Crystal  Symmetry  Case  observed  Theory  Remark  Result
BiCa4ISe2  I4/mmm  -  -  PET-OMat-S (machine-learned potential)  -  volume 31 Å³ per atom
ordered YSe0.5S0.5  R3m  -  -  HSE  -  density of states within about 0.2 eV of the Fermi level 0.107 states/eV per atom
In4Sc3Si2  P-62m  -  -  PET-MAD-S 1.6 (machine-learned potential)  -  shear modulus (Hill average) 19.74 GPa; Young's modulus (Hill average) 54.39 GPa; elastic constant C11 106.9 GPa; elastic constant C12 70.87 GPa; elastic constant C13 50.54 GPa; elastic constant C33 110.9 GPa
Al2IrRu3Ti2  I-4m2  -  -  GGA-PBEsol  -  resistivity at 300 K 16 μΩ cm
antifluorite Li2Te  Fm-3m  -  volume = 22.93 Å³/atom (diffraction)  SevenNet-0 (machine-learned potential)  -  volume 23 Å³ per atom
Pb6S5Se  C2/m  -  -  HISS+SOC  -  calculated smallest direct gap 0.319 eV
Ag2Zn2In2TeSe5  P1  -  -  GGA-PBEsol  without LO-TO splitting  highest zone-center phonon frequency 226 cm⁻¹
ordered Hf0.5Ti1.5Ge  I4mm  -  -  r²SCAN  -  lowest optical phonon at the zone centre (negative if imaginary) 106.2 cm⁻¹
LaNi4Cu  F-43m  -  -  r²SCAN  -  volume 14 Å³ per atom
TiTa5Pt2  P-4m2  -  -  GGA-PBEsol  -  density of states within about 0.2 eV of the Fermi level 0.747 states/eV per atom; shear modulus (Hill average) 112.8 GPa; Young's modulus (Hill average) 291.7 GPa; elastic constant C11 461.3 GPa; elastic constant C12 125.5 GPa; elastic constant C13 123.4 GPa
ordered HgIn0.5Al0.5I2  P1  -  -  GGA-PBEsol  -  density 5.962 g/cm³; mean distance to the nearest neighbour 2.753 Å; lattice constant a 6.714 Å; lattice constant b 6.831 Å; lattice constant c 7.315 Å; mean distance from the I site to its first shell of neighbours 2.548 Å
ordered Sn0.6Si0.1Ge0.3  R3m  -  -  PBEsol+D3  -  calculated band gap 0.0 eV
Cu3Sn  Pm-3m  -  -  GGA-PBEsol  -  lowest optical phonon at the zone centre (negative if imaginary) 110.3 cm⁻¹
AlB3N4  P-4m2  +1.5% uniaxial strain along [110]  -  DD-RSH-CAM  -  calculated band gap 5.5 eV
SSeTe4Zr3  P3m1  -1% biaxial strain in the (0001) plane  -  rVV10  -  volume 29 Å³ per atom
NNbTa  P-3m1  -  -  r²SCAN  -  resistivity times mean free path, ρλ (along c) 8.300 10⁻¹⁶ Ω m²
ordered MgGe2S1.5Se1.5  Cm  -  -  GW (G0W0@r2SCAN)  -  calculated band gap 1.1 eV
O8SeTe3  C2  -  -  GGA-PBEsol  doubtful  hole mass (harmonic mean over directions) 2.251 m_e
AgO3Te  P21/m  -  -  r²SCAN  -  lattice constant a 5.484 Å; lattice constant b 7.414 Å; lattice constant c 6.939 Å; density 6.808 g/cm³; mean distance to the nearest neighbour 1.984 Å; β of the conventional cell 101.4 °
TaV5W2  I4/mmm  -  -  r²SCAN  -  resistivity at 300 K 17 μΩ cm
K4SSe  R-3m  -  -  PET-OMAD-S+D3(BJ) (machine-learned potential)  -  volume 33 Å³ per atom
Cd2S5Te2Zn5  R3m  -  -  r²SCAN  -  hole mass (harmonic mean over directions) 0.322 m_e
1T-TaS2  P-3m1  +1.2% biaxial strain in the (0001) plane  unstrained TaS2 (2H, P63/mmc): highest zone-centre phonon = 400 cm⁻¹ (Raman spectroscopy)  r2SCAN+D3(BJ)  without LO-TO splitting  highest zone-center phonon frequency 376 cm⁻¹
CdGeIn2Sr  I4mm  -  -  SevenNet-l3i5 (machine-learned potential)  doubtful: it relaxed to a cell whose proportions differ from the given one's by over 8%  bulk modulus 34 GPa